DFT results

crystal	space group	system	observed	method	result
3R-CuAlO$_2$	-	[11$\bar{2}$0] axis strained uniaxially by +1.6%	-	r²SCAN	energy relative to the unstrained cell 2.203 meV/atom; uniaxial stress, positive in tension 4.394 GPa
1T-NbTe$_2$	-	[11$\bar{2}$0] axis strained uniaxially by +2.25%	unstrained NbTe2 (C2/m): volume = 26.20 Å³/atom (diffraction)	rVV10	volume 28 Å³ per atom
Ge$_2$As$_2$Te$_5$	P$\bar{3}$m1, No. 164	-	a = 4.084, c = 17.01 Å (trigonal), density = 6.3 g/cm³ (trigonal, X-ray density)	r2SCAN+rVV10	lattice constant a 4.113 Å; lattice constant c 16.86 Å; density 6.273 g/cm³; mean distance to the nearest neighbour 2.886 Å; shortest distance from Ge to its first shell of neighbours 2.926 Å; longest distance from Ge to its first shell of neighbours 2.959 Å
MgLa$_2$	Cmcm, No. 63	-1% (001) biaxial strain	-	PBEsol	density of states within about 0.2 eV of the Fermi level 1.071 states/eV per atom; energy relative to the unstrained cell 1.215 meV/atom; mean in-plane stress, positive in tension -0.655 GPa
Mg5ZnO6	P-3m1	at 20 GPa	-	PBEsol	volume 9 Å³ per atom
YC	R$\bar{3}$m, No. 166	lattice parameters set to YB values	-	r²SCAN	resistivity times mean free path, ρλ (in the basal plane) 9.265 10⁻¹⁶ Ω m²; resistivity times mean free path, ρλ (along c) 84.83 10⁻¹⁶ Ω m²
BaCu$_2$B$_2$	I4/mmm, No. 139	-	-	PBEsol	lowest optical phonon at the zone centre (negative if imaginary) 90.57 cm⁻¹; resistivity from phonons at 300 K (in the basal plane) 13.84 μΩ cm; resistivity from phonons at 300 K (along c) 24.35 μΩ cm; electron-phonon coupling constant λ 0.397; electrons' mean free path at 300 K 7.790 nm
V$_3$MoW	Cmcm, No. 63	-	-	HSEsol	calculated band gap 0.0 eV
LuTiN$_2$	R$\bar{3}$m, No. 166	-	-	r²SCAN	density of states within about 0.2 eV of the Fermi level 0.336 states/eV per atom; mean Fermi velocity 5.645 10⁵ m/s; Drude plasma energy (mean over directions) 5.416 eV; Drude plasma energy (in the basal plane) 5.336 eV; Drude plasma energy (along c) 5.573 eV; resistivity times mean free path, ρλ (mean over directions) 10.62 10⁻¹⁶ Ω m²
ordered Ga$_{0.625}$Al$_{0.375}$P	P3m1, No. 156	-	-	PBEsol	elastic constant C13 40.02 GPa; elastic constant C33 182.6 GPa; elastic constant C44 39.32 GPa; Poisson's ratio (Hill average) 0.261; Vickers hardness (empirical estimate) 7.366 GPa; longitudinal speed of sound in a polycrystal 6.586 km/s
NaAgTe	P63/mmc	-	-	SevenNet-0 (machine-learned potential)	elastic constant C44 5.11 GPa; Poisson's ratio (Hill average) 0.371; longitudinal speed of sound in a polycrystal 2.769 km/s; transverse speed of sound in a polycrystal 1.254 km/s; elastic Debye temperature 139.4 K
Hf$_3$Bi$_2$	R$\bar{3}$m, No. 166	-	-	HSE06	density of states within about 0.2 eV of the Fermi level 0.451 states/eV per atom